{"formula": "hexagonal La2O3", "sg": "P-3m1", "case": "Zr substituting for La, 1 in 12", "xc": "DFT-r2SCAN", "calculated width of the largest electronic gap close to EF [eV]": 4.065, "calculated energy gap between occupied and unoccupied states [eV]": 0.000, "experiment": "undoped La2O3 (P-3m1): band gap 5.5 eV (optical edge)"}
{"formula": "W₂SnMoS₈", "sg": "Pmm2, No. 25", "xc": "PBE+D3(BJ)", "volume per atom [A^3/atom]": 19}